compound, space group, system, observed, theory, remark, electron affinity χ [eV]
beta-Ga2O3, C2/m, "(100) surface, 11.8 Å film", "electron affinity = 4 eV (single crystal, (100) face, photoemission spectroscopy)", PBE, -, 4.5
As2Se3, C2/m, "sheet, 3 layers", -, PBE+D3(BJ), -, 4.4
Cd₂ZnS₂Se, P3m1, "(112̄0) surface plane, 4.1 Å film", -, LDA, -, 4.0
In₂GaSb₃, P3m1, "(112̄0) surface plane, 9.0 Å film", -, PBEsol, -, 3.9
scheelite-type NaO₄I, -, "(001) surface plane, 8.8 Å film", -, r2SCAN, -, 5.8
ordered AlP₀.₂As₀.₈, R3m, "(112̄0) surface plane, 4.0 Å film", -, PBEsol, -, 3.8
ordered Mg₀.₅Zn₀.₅O, P3m1, "(112̄0) surface plane, 8.2 Å film", -, PBEsol, -, 3.8
SiO2, -, "(10-10) film, about 7 Å thick", -, PBE, -, 5.2
wurtzite CdSe, P63mc, "(10-10) surface, 3.7 Å film", CdSe (P63mc): electron affinity = 4.87 eV (photoemission ionisation energy minus band gap), rSCAN, -, 3.7
BiSi₂NbO₈, I4̄m2, "(100) surface plane, 6.8 Å film", -, r2SCAN, -, 4.4
ordered HgS₀.₂Se₀.₈, R3m, "(112̄0) surface plane, 6.5 Å film", -, LDA, -, 4.8
SnGe, R-3m, "(11-20) surface, 8.8 Å film, hydrogen-capped", -, PBE, -, 4.3
GeSSe, P3m1, "2D slab, 1 layer", -, HSE06, doubtful, 5.7
Rb₄PtPdC₄, P3̄m1, "(112̄0) surface plane, 10.7 Å film", -, revPBE, -, 0.4
SnSe, -, sheet, -, revTPSS, -, 3.3
LiOH, -, "neutral H vacancy in a sheet, 24-atom cell", -, HSE03, doubtful, 3.2